Simulation summary

LDA run on LiHS (space group Pmc21) finished: effective mass of electrons = 0.44 mₑ
PBEsol run on tetragonal Ba3ScAlO6 (space group I4mm, #107) finished: average volume per atom = 15.5 Å^3/atom
r2SCAN run on trigonal TiNb3Pd12 (space group P-3m1, #164) finished: average volume per atom = 15.2 Å^3/atom
PBEsol run on rhombohedral Pb2Sn2S3Se (space group R-3m, #166) finished: average volume per atom = 25.3 Å^3/atom
r2SCAN run on Mg3Al2Se6 (space group R3) finished: bulk modulus B0 = 37 GPa
HISS run on NpTeO5, nanosheet finished: ionisation energy = 8.71 eV
MN12-SX run on Be2Zn3Te5 (space group R3m) finished: theoretical lowest direct band-gap energy E_dir = 2.719 eV; vs experimental value: Be2Zn3Te5 (alloy, F-43m): smallest direct gap = 2.97 eV (film, doped, 295 K, optical absorption edge)
rVV10 run on C18H8N4O2 (space group C2/m), at 2 GPa (remark: without LO-TO splitting) finished: ω_max(Γ) = 3129 1/cm
GW (G₀W₀@r2SCAN) run on orthorhombic Mg4Mo3WN8 (space group Imm2, #44), (001)-plane biaxial strain: -1% finished: theoretical lowest direct band-gap energy E_dir = 2.139 eV
PBEsol+DMFT run on orthorhombic ZrCrSb (space group Pnma, #62), +1.6% uniaxial deformation along [010] finished: largest screened d-shell local moment in the paramagnetic phase = 3.582 μB, max. d-shell μ_inst = 3.822 μB
PBEsol run on copper(II) aluminate spinel, -1% uniaxial deformation along [111] finished: average volume per atom = 9.4 Å^3/atom; vs experimental value: unstrained CuAl2O4 (Fd-3m): volume = 9.33 Å³/atom (diffraction)
TPSS run on TiMoNiRu5 (space group Pmm2) finished: density of states within about 0.2 eV of the Fermi energy = 0.884 states/eV per atom